{"compound": "Ga2Al3As5", "space_group": "Cm", "method": "HSE06", "computed smallest valence-to-conduction band gap at the same k-point [eV]": 1.913}
{"compound": "SnGeSi2O8", "space_group": "P1", "method": "GGA-PBEsol", "remark": "doubtful", "hole conductivity effective mass (directional harmonic mean) [m0]": 5.714}
{"compound": "K", "space_group": "Im-3m", "system": "(001) surface, 10.4 Å film", "measured": "K (Im-3m): mean surface energy = 0.12 J/m²", "method": "GGA-PBEsol", "surface energy [J m-2]": 0.13}
{"compound": "InGa5As2PSb3", "space_group": "#8", "method": "WC", "volume per atom [Å³ per atom]": 26.5}
{"compound": "tetragonal WSi2(001) slab", "system": "slab thickness = 7.8 Å", "method": "GGA-PBE", "remark": "doubtful: it includes the strain energy of another functional's geometry", "surface energy [J m-2]": 2.46}
{"compound": "V2CP MAX phase", "space_group": "P63/mmc", "method": "WC", "remark": "doubtful: it includes the strain energy of another functional's geometry", "enthalpy of formation [eV atom⁻¹]": -0.81}
{"compound": "SnGeN2", "space_group": "#46", "method": "GGA-PBE", "computed smallest valence-to-conduction band gap at the same k-point [eV]": 1.524}
{"compound": "Nb(111) slab", "space_group": "#229", "system": "slab thickness = 5.7 Å", "measured": "bulk Nb (Im-3m): band gap = 0 eV (a metal, no gap)", "method": "GGA-PBE", "computed Eg [eV]": 0.00}
{"compound": "TiOBr", "space_group": "Pmmn", "system": "sheet, 2 layers", "measured": "bulk TiOBr (Pmmn): band gap = 1.65 eV (bulk)", "method": "PBE+D3(BJ)", "computed Eg [eV]": 0.00}
{"compound": "BaAl4", "space_group": "#139", "method": "GGA-PBE", "average DOS within approximately ±0.4 eV of the Fermi level [states/eV per atom]": 0.282}
{"compound": "B20 CoSi", "measured": "formation enthalpy = -95.9 kJ/mol (298 K)", "method": "LDA", "remark": "doubtful: it includes the strain energy of another functional's geometry", "enthalpy of formation [eV atom⁻¹]": -0.62}
{"compound": "Li", "space_group": "Im-3m", "measured": "plasma energy = 6.4 eV (by fitting optical data)", "method": "PBE+D3", "average DOS within approximately ±0.4 eV of the Fermi level [states/eV per atom]": 0.480, "orientationally averaged unscreened plasma frequency [eV]": 6.862, "(ρλ)_avg over directions [10⁻¹⁶ Ω m²]": 9.011}
{"compound": "NiAl4(110) slab", "space_group": "#87", "system": "slab thickness = 4.3 Å", "method": "GGA-PBEsol", "surface energy [J m-2]": 1.31}
{"compound": "Sc5InN6", "space_group": "P-3m1", "method": "GGA-PBEsol", "remark": "doubtful", "average high-frequency dielectric constant": 11.30, "static refractive index n(0) averaged over directions": 3.362}
{"compound": "NbC", "space_group": "F-43m", "system": "(110) surface, 5.1 Å film", "measured": "NbC (Fm-3m): mean surface energy = 2.35 J/m²", "method": "GGA-PBEsol", "surface energy [J m-2]": 2.17}
{"compound": "CoPtGeSi", "space_group": "#26", "method": "GGA-PBEsol", "lattice parameter along the a axis [Å]": 3.434, "lattice constant b [Å]": 6.044, "c [Å]": 5.324, "density ρ [g/cm³]": 10.66, "average nearest-neighbor distance ⟨dNN⟩ [Å]": 2.315, "smallest interatomic separation [Å]": 2.287}
{"compound": "TiMoN2", "space_group": "P-6m2", "method": "GGA-PBEsol", "lattice parameter along the a axis [Å]": 2.867, "c [Å]": 5.340, "density ρ [g/cm³]": 7.509, "average nearest-neighbor distance ⟨dNN⟩ [Å]": 2.124, "smallest interatomic separation [Å]": 2.123}
{"compound": "4H-SiC", "system": "phosphorus-on-carbon substitution (P_C) (site 1 of 2), substitution level 1/16", "method": "PET-OMAD-S+D3(BJ) (machine-learned potential)", "substitution energy E_sub [eV]": 1.72}
{"compound": "Ge5SiC2(11-20) slab", "space_group": "#156", "system": "slab thickness = 7.2 Å", "method": "GGA-PBEsol", "VBM depth below vacuum [eV]": 4.69}
{"compound": "Na2PdC2", "space_group": "P-3m1", "system": "(11-20) surface, 4.5 Å film", "method": "LDA", "VBM depth below vacuum [eV]": 3.55}
{"compound": "NaBiS2", "space_group": "R-3m", "system": "(11-20) surface, 12.2 Å film", "method": "r²SCAN", "average nearest-neighbor distance ⟨dNN⟩ [Å]": 2.655, "slab thickness between the outermost nuclei [Å]": 10.12, "smallest interatomic separation [Å]": 2.570}
{"compound": "WRu", "space_group": "#38", "method": "MACE-MPA-0 (machine-learned potential)", "enthalpy of formation [eV atom⁻¹]": 0.07}
{"compound": "NbTaV2Se8", "space_group": "#2", "method": "r²SCAN", "volume per atom [Å³ per atom]": 21.5}
{"compound": "AuPS4", "space_group": "#82", "system": "cadmium-on-gold substitution (Cd_Au), substitution level 1/4", "method": "r²SCAN", "lattice parameter along the a axis [Å]": 6.434, "c [Å]": 6.862, "average distance from the dopant site to its 4 nearest neighbors [Å]": 2.558, "per-atom volume change ΔV/V0 [%]": 2.763}
{"compound": "Bi2Sb2S3Te3", "space_group": "Cm", "system": "sheet, 2 layers", "method": "PBE+D3(BJ)", "remark": "doubtful", "VBM depth below vacuum [eV]": 5.22}
{"compound": "zinc-blende SiGe(110) slab", "system": "H-terminated 17.8 Å slab", "method": "r²SCAN", "VBM depth below vacuum [eV]": 4.53}
{"compound": "Zr2Te2P", "system": "atomically thin sheet", "method": "GGA-PBE", "average DOS within approximately ±0.4 eV of the Fermi level [states/eV per atom]": 0.376}
{"compound": "CdZnSSe", "space_group": "R3m, No. 160", "system": "B atom occupying a Zn lattice site (next to 4 S), 1 out of 8", "method": "GGA-PBEsol", "substitution energy E_sub [eV]": 3.11}
{"compound": "TaMo2Cu2Al6", "space_group": "#8", "system": "neutral copper-on-aluminum antisite defect (Cu_Al) (next to 5 Al, 3 Cu, 2 Mo and 2 Ta), 33-atom host supercell, chemical potentials taken from the elemental phases", "method": "r²SCAN", "remark": "doubtful: it includes the strain energy of another functional's geometry", "formation energy E_f [eV]": 1.16}
{"compound": "CdSnP2", "space_group": "#160", "system": "tellurium-on-phosphorus substitution (Te_P) (next to 3 Cd and 1 Sn), x_Te = 25%", "method": "GGA-PBEsol", "lattice parameter along the a axis [Å]": 4.331, "c [Å]": 20.76, "average distance from the dopant site to its 4 nearest neighbors [Å]": 2.810, "per-atom volume change ΔV/V0 [%]": 10.96}
{"compound": "BaSrO2", "system": "(11-20)-oriented film, t_film ≈ 8 Å, surface ∥ parent {110}_cubic", "method": "r²SCAN", "electron affinity [eV]": 0.86}
{"compound": "nickeline (NiAs)", "system": "(11-20)-oriented surface, slab thickness = 9.1 Å", "method": "LDA", "remark": "doubtful: it includes the strain energy of another functional's geometry", "surface energy [J m-2]": 1.31}